When rhodium orthovanadate (RhVO₄) [P2₁2₁2] is calculated with r2SCAN, the net magnetization is 0.00 μ_B/atom.
When Ba₂BiH [P4/nmm] is calculated with r2SCAN, the net magnetization is 0.00 μ_B/atom.
When FeThI₅Br [P1] is calculated with r2SCAN+U, the volume is 46.5 Å^3/atom.
We ran PBE on Li₂ScPd [F-43m] and found that its theoretical E_gap is 0.00 eV.
We ran r2SCAN+rVV10 on caesium triborate (CsB₃O₅) [P2₁2₁2₁] and found that its net magnetization is 0.00 μ_B/atom.
When Li₈LaAl₄ [I4/mmm] is calculated with PBE, the net magnetization is 0.00 μ_B/atom.
When Li₂CuN [P6₃/mmc] is calculated with r2SCAN+rVV10, the formation energy per atom is -0.34 eV/atom.
We ran a test of r2SCAN+U's magnetic order (no splitting calculated) on Co₂FeSb₃O₁₂ [P2₁/c] and found that its mean AM spin splitting at the HSE06 level is 0.000 eV.
As measured, CrN (Fm-3m) has a volume of 8.92 Å³/atom (diffraction). When chromium mononitride (CrN) [P4₂/mmc] is calculated with r2SCAN, the volume is 10.8 Å^3/atom.
We ran PBEsol on LaB₂O₄Cl [P-1] and found that its formation energy per atom is -2.77 eV/atom.
When KCuMnTe₂ [P4/nmm] is calculated with r2SCAN, the maximum local magnetic moment is 4.10 Bohr magnetons, the magnetic polarization J is 0.00 T, the magnitude of the spin polarization at the Fermi level is 0.0 % and the energy of the lowest non-ferromagnetic order relative to the ferromagnetic state is -192 meV per magnetic atom.
We ran r2SCAN+rVV10 on SrCd₂TeO₆ [P-1] and found that its volume is 13.1 Å^3/atom.
When Pt₄B₃ [C2/m] is calculated with r2SCAN, the formation energy per atom is -0.12 eV/atom.
We ran r2SCAN+U, quasi-harmonic to first order on NiGe(BO₃)₂ [R-3] and found that its directionally averaged coefficient of linear thermal expansion α_L at room temperature from r2SCAN+U is 6.2 ppm/°C, its r2SCAN+U mean CLTE, 300 K to 1000 K is 7.9 ppm/°C, its r2SCAN+U Grüneisen parameter γ at room temperature is 1.16, its lattice thermal expansion coefficient d(ln a)/dT at room temperature (r²SCAN+U) is 3.8 ppm/°C, its lattice thermal expansion coefficient (1/b)(db/dT) at room temperature from r2SCAN with a Hubbard U correction is 3.8 ppm/°C and its c-axis thermal expansion coefficient at room temperature (r2SCAN+U) is 11.1 ppm/°C.
When Mn4CuGa3 [I4/mmm] is calculated with r2SCAN (remark: the magnetic order is undecided), the maximum local magnetic moment is 3.70 Bohr magnetons, the magnetic polarization J is 0.00 T, the magnitude of the spin polarization at the Fermi level is 0.0 % and the energy of the lowest non-ferromagnetic order relative to the ferromagnetic state is -1 meV per magnetic atom.
When Y₂CoAg [Fm-3m] is calculated with PBE, the volume is 21.5 Å^3/atom.
We ran r2SCAN+U on Li₅VF₈ [Cmmm] (remark: the magnetic order is undecided) and found that its maximum local magnetic moment is 1.51 Bohr magnetons, its magnetic polarization J is 0.17 T and its energy of the lowest non-ferromagnetic order relative to the ferromagnetic state is 0.0 meV per magnetic atom.
We ran PBEsol on hexasodium disilicate (Na₆Si₂O₇) [R-3] and found that its theoretical E_gap is 3.42 eV.
When CuMnFeTe₃ [Imm2] is calculated with r2SCAN, the formation energy per atom is -0.20 eV/atom.
When FeS₂O₆F₂ [C2] is calculated with PBEsol+U+V, the d-state share of the valence band edge calculated with PBEsol+U+V is 9 %, the mean linear-response U is 8.27 eV and the linear-response inter-site V averaged over the ligands is 1.44 eV.
We ran r2SCAN on TiVH₄ [P4/mmm] and found that its net magnetization is 0.29 μ_B/atom.
We ran AFQMC on cohesion (with the RPA's size correction) on trilithium arsenide (Li₃As) [P6₃/mmc] and found that its AFQMC cohesive energy is 2.79 eV/atom and its relative correlation contribution to the cohesive energy is 40 %.
When RhCuAl [P4mm] is calculated with r2SCAN, the net magnetization is 0.00 μ_B/atom.
We ran HSE06 on Lu₂HgF₈ [Cmcm] and found that its formation energy per atom is -3.44 eV/atom.
We ran r2SCAN+rVV10 on Tl₂PbF₆ [Fm-3m] and found that its formation energy per atom is -2.08 eV/atom.
We ran PBE on PtHg₄ [Im-3m] and found that its volumetric mass density is 12.85 g/cm³, its E_hull (compound itself excluded from the hull) is -80 meV per atom, its cohesive energy per atom is 1.37 eV/atom and its density of states at the Fermi energy is 0.21 per eV per atom.
We ran PBE on PrAlSi [I4₁md] and found that its shear modulus G is 60 GPa and its Young's modulus (Y) is 144 GPa.
We ran r2SCAN on Mn₂NiCu [Fm-3m] and found that its maximum local magnetic moment is 3.79 Bohr magnetons, its magnetic polarization J is 1.97 T, its magnitude of the spin polarization at the Fermi level is 38 % and its energy of the lowest non-ferromagnetic order relative to the ferromagnetic state is 49 meV per magnetic atom.
We ran PBEsol+DMFT at 600 K with a fixed double counting on L12 CoPt₃ (double counting: fixed, kelvin: 600) and found that its magnetic-ion PDOS normalized to the total DOS at the poorer DMFT gap edge (0 when the gap is absent or determined by a wide band) is 0.0 % and its DMFT average long-lived local moment per Co atom is 1.7 Bohr magnetons.
When SrAuF [P4/nmm] is calculated with r2SCAN, the volume is 20.8 Å^3/atom.
When Bi₂CoTcO₆ [R3] is calculated with r2SCAN, the volumetric mass density is 8.75 g/cm³, the E_hull (compound itself excluded from the hull) is 55 meV per atom and the cohesive energy per atom is 4.60 eV/atom.
When RbTlTe2 [I-4m2] is calculated with HSE06, the theoretical E_gap is 0.55 eV.